Calculated properties

DFT-r2SCAN predicts that GeHfPt₅ [P4/mmm, no. 123] has a formation energy per atom of -0.90 eV atom⁻¹.

DFT-HSE06 gives luzonite AsCu₃S₄ a mean atomic volume of 18.5 Å³/atom. In experiments on AsCu3S4 (Pmn21), the volume is 18.27 Å³/atom (diffraction).

DFT-r2SCAN gives W25Mo3GeAs [P4mm] a formation energy per atom of -0.01 eV atom⁻¹.

DFT (LDA) gives C₄Hf₂Sc₃Ti [P-3m1, no. 164] a K0 of 138 GPa.